First-principles data

Li2PbF6 (space group P321) by r2SCAN meta-GGA => cell volume per atom 11.8 Å^3/atom
CsGaTe2 (space group Ama2) by DFT (PBEsol) (remark: doubtful: two programs disagree under PBEsol) => cell volume per atom 44.8 Å^3/atom; vs measured: CsGaTe2 (C2/c): volume = 38.40 Å³/atom (diffraction)
C14H4Te12 (space group P-1) by rVV10 => cell volume per atom 20.9 Å^3/atom
ZrSi2 (space group Cmcm), at 20 GPa by r2SCAN meta-GGA => cell volume per atom 14.8 Å^3/atom; vs measured: ZrSi2 (Cmcm) at ambient pressure: volume = 16.71 Å³/atom (diffraction)
UFeS3 (space group Cmcm) by DFT-LDA => cell volume per atom 15.5 Å^3/atom
Cs2Te3 (space group Cmc21), -2% uniaxial strain along [100] by DFT (PBEsol) => cell volume per atom 42.3 Å^3/atom
Ni3Ag2Cu2 (space group C2/m) by HSE06 hybrid DFT (remark: doubtful: it relaxed to a cell whose proportions differ from the given one's by over 8%) => cell volume per atom 13.8 Å^3/atom
WInCl6 (space group F-43m) by PET-MAD-S 1.6 (machine-learned potential) => cell volume per atom 28.8 Å^3/atom
Ca2AsN3 (space group Cmc21) by MACE-MPA-0 (machine-learned potential) => cell volume per atom 15.6 Å^3/atom
ordered Hg0.5Zn0.5S0.5Se0.5 (space group R3m), -3% biaxial strain in the (0001) plane by Stillinger-Weber (force field) => cell volume per atom 23.0 Å^3/atom
SrCa2MoN4 (space group Pmn21) by N12 => cell volume per atom 17.0 Å^3/atom
LaPtGaN (space group P4/nmm), +1.2% uniaxial strain along [100] by DFT (PBEsol) => cell volume per atom 17.3 Å^3/atom
rutile MnO2, +1.5% biaxial strain in the (001) plane by DFT (PBEsol) => cell volume per atom 9.2 Å^3/atom; vs measured: unstrained MnO2 (P42/mnm): volume = 9.25 Å³/atom (diffraction)
Zn2V3MnO8 (space group R-3m), +1.5% biaxial strain in the (0001) plane by MACE-MPA-0 (machine-learned potential) => cell volume per atom 11.4 Å^3/atom
Fe5Cu2Ni (space group R-3m) by DFT (PBEsol) => cell volume per atom 11.3 Å^3/atom
ordered Hf0.5Ti0.5S1.5Se0.5 (space group Cm) by r²SCAN+D3(BJ) => cell volume per atom 21.4 Å^3/atom
NpCuTe2 (space group P21/c) by DFT-LDA => cell volume per atom 23.2 Å^3/atom
C20Cl14N4 (space group P-1), at 3 GPa by r²SCAN+D3(BJ) => cell volume per atom 14.6 Å^3/atom
PtRuGeSi (space group Pm) by r2SCAN meta-GGA => cell volume per atom 14.8 Å^3/atom
BaZrPbO5 (space group C2/c), +0.5% biaxial strain in the (100) plane by HSE06 hybrid DFT => cell volume per atom 16.9 Å^3/atom
Cu2O (space group Fd-3m) by PET-OMAD-S (machine-learned potential) => cell volume per atom 24.3 Å^3/atom; vs measured: Cu2O (Pn-3m): volume = 12.96 Å³/atom (diffraction)
Cs2CAs2 (space group I4/mmm) by r2SCAN meta-GGA => cell volume per atom 52.1 Å^3/atom
TiRuAl2 (space group F-43m), +0.75% biaxial strain in the (111) plane by HSE06 hybrid DFT => cell volume per atom 14.3 Å^3/atom
SrZnSi (space group P-6m2) by WC => cell volume per atom 23.2 Å^3/atom